Formula  Symmetry  System  Theory  Remark  Mean atomic volume [Å3/atom]  experiment
bct Sn  I4/mmm, tetragonal  -  PET-OMat-S (machine-learned potential)  -  27.8  volume = 29.51 Å³/atom (diffraction)
Pt  -  -  SevenNet-l3i5 (machine-learned potential)  -  15.7  volume = 15.08 Å³/atom (diffraction)
FeSi-type OsSi  P213, cubic  -  PET-OMAD-S (machine-learned potential)  -  13.3  volume = 13.22 Å³/atom (diffraction)
NbAgCuAl intermetallic  P4mm, tetragonal  -  SevenNet-0 (machine-learned potential)  doubtful: it relaxed to a cell whose proportions differ from the given one's by over 8%  14.9  -
zinc-blende ZnS  F-43m  +3% biaxial strain in the (001) plane  Stillinger-Weber (force field)  -  20.2  unstrained ZnS (F-43m): volume = 19.09 Å³/atom (diffraction)
hafnium niobium carbide HfNbC2  I41/amd, tetragonal  -  DFT-PBEsol  -  11.6  -
AgAl intermetallic  P-3m1, trigonal  -  DFT-PBEsol  -  16.3  AgAl (R-3m): volume = 17.18 Å³/atom (diffraction)
hafnium tantalum nitride HfTaN2  P-3m1, trigonal  -  DFT-PBEsol  -  11.2  -
WRu2Al  Fm-3m  -  r2SCAN+SOC  -  14.1  -
magnesium mercury sulfide MgHgS2  P-4m2, tetragonal  +2% biaxial strain in the (001) plane  SevenNet-l3i5 (machine-learned potential)  -  25.3  -
body-centered cubic Ag  -  -  DFT-r2SCAN  -  17.4  Ag (Fm-3m): volume = 17.05 Å³/atom (293 K, diffraction)
Mg3CdTe4  P-43m  -  DFT-r2SCAN  -  34.1  -
TiW2Al intermetallic  P4/mmm, tetragonal  -  DFT-r2SCAN  -  15.7  -
cubic perovskite CsCdF3  Pm-3m  -  SevenNet-l3i5 (machine-learned potential)  -  19.0  -
tantalum niobium nitride Ta2NbN3  P-6m2, hexagonal  -  DFT-PBEsol  -  10.7  -
wurtzite HgTe  -  -  PET-OMAD-S (machine-learned potential)  -  34.6  HgTe (F-43m): volume = 33.85 Å³/atom (diffraction)
zinc-blende GaAs  F-43m  -1.5% uniaxial strain along [001]  GFN1-xTB (tight binding)  -  24.0  unstrained GaAs (F-43m): volume = 22.59 Å³/atom (diffraction)
TiSi3C4  P-4m2  -  DFT-PBEsol  -  11.0  -
vacancy-ordered double perovskite Cs2TeI6  -  at 1 GPa  MACE-MPA-0 (machine-learned potential)  -  45.2  -
TiTaRuAl intermetallic  P4mm, tetragonal  -  DFT-PBE  -  16.2  -
thallium chloride TlCl  Fm-3m, cubic  -  DFT-PBE  -  34.7  TlCl (Pm-3m): volume = 29.68 Å³/atom (diffraction)
RuMo  R-3m  -  DFT-PBE  -  14.8  -
AlBN2  Cm, monoclinic  -  DFT-PBE  -  8.3  -
NiRuCu2 intermetallic  I4/mmm, tetragonal  -  DFT-PBE  -  12.4  -
TaN  P-62m  at 3 GPa  SevenNet-l3i5 (machine-learned potential)  -  11.4  TaN (P-62m) at ambient pressure: volume = 11.34 Å³/atom (diffraction)
RhPtTi2 intermetallic  P4/mmm, tetragonal  -  DFT-PBEsol  -  14.9  -
Cs2GeF6  Fm-3m, cubic  -  DFT-PBEsol  -  19.9  volume = 20.18 Å³/atom (diffraction)
B1 PbSe  -  -0.8% biaxial strain in the (001) plane  GFN1-xTB (tight binding)  -  25.6  unstrained PbSe (Fm-3m): volume = 28.71 Å³/atom (diffraction)
zinc-blende BP  -  -  r2SCAN+D3(BJ)  -  11.5  volume = 11.68 Å³/atom (diffraction)
zinc-blende CdTe  F-43m  +2.25% biaxial strain in the (111) plane  r2SCAN+D3(BJ)  -  35.6  unstrained CdTe (F-43m): volume = 34.01 Å³/atom (diffraction)
rutile SnO2  P42/mnm, tetragonal  -3% biaxial strain in the (001) plane  DFT-PBEsol  -  11.7  unstrained SnO2 (P42/mnm): volume = 11.91 Å³/atom (diffraction)
B2NP  P-4m2  +3% uniaxial strain along [001]  DFT-PBE  -  8.9  -